AgCoSeCl [I2_12_12_1] by r2SCANh → V/N 24.7 Å^3/atom
PbBiO2Cl [I4mm] by HSE06+D3 → V/N 18.6 Å^3/atom; vs lab value: PbBiO2Cl (Cmcm): volume = 19.49 Å³/atom (diffraction)
LuRe2OsSi2 [Amm2] by PBEsol → V/N 16.0 Å^3/atom
TaI2Br3 [Pmmn] by rev-vdW-DF2 → V/N 40.3 Å^3/atom
RuRh4Ga5 [C2/m] by PBE → V/N 13.9 Å^3/atom
CsRbNa2O2 [P4/nmm] by r²SCAN → V/N 19.3 Å^3/atom
Hf9Os3IrSi [P63/mmc] by r²SCAN → V/N 19.0 Å^3/atom
BaFeO2F [C2221] by PBE → V/N 16.8 Å^3/atom
fergusonite yttrium orthoniobate by PBE → V/N 12.6 Å^3/atom; vs lab value: volume = 12.22 Å³/atom (diffraction)
double perovskite La2NiPtO6 by r2SCAN+U → V/N 12.5 Å^3/atom
Lu3Cd [P63/mmc] by r²SCAN → V/N 26.3 Å^3/atom
CsMnTe2 [I-4m2] by r2SCAN+rVV10 → V/N 36.8 Å^3/atom